r2SCAN run on Au1 I1 Te1 (space group P2_1/c), (001) surface, 10.7 Å thin film finished: surface energy = 0.18 J/m²
PBE+D3 run on Al2 As3 Ga3 P2 (space group R3m), (11-20) surface, 6.0 Å thin film finished: valence band maximum below the vacuum level = 5.36 eV
HSE06@PBE run on Au1 I4 Li1 (space group P2_1/c), ultrathin sheet, 1-layer slab finished: calculated band gap E_g = 1.53 eV
PBEsol run on Ba2 Bi3 (space group Immm) finished: calculated band gap E_g = 0.00 eV; vs lab value: band gap 0 eV (a metal, no gap)
LDA run on Si4C2SnGe (space group I-4) finished: Voigt–Reuss–Hill shear modulus = 91.29 GPa, polycrystalline Young's modulus (Hill) = 221.4 GPa, maximum phonon frequency at Γ (simulation cell) = 694.0 cm^-1, ν_VRH = 0.213, polycrystalline longitudinal sound velocity = 7.509 km/s, S-wave velocity of the polycrystalline material = 4.536 km/s
PBE run on beta-silicon nitride, C_N defect (site 1 of 2), substituted fraction x = 1/16 finished: a-axis length = 7.678 Å, lattice parameter c = 2.943 Å, average distance from the dopant site to its 3 nearest neighbors = 1.811 Å, volumetric strain based on volume per atom = 1.322 %
PBEsol run on Cd3 Mg1 O8 Zn4 (space group Cm), Cu_Zn defect (site 1 of 3), 12.5% Cu doping finished: total magnetization of the cell = 1.046 μ_B, largest local spin magnetic moment μ_spin = 0.567 μ_B
PBE run on S1 Te1 W1 (space group P6_3mc), ultrathin sheet, 2 layers thick (remark: doubtful) finished: electron affinity (EA) = 2.93 eV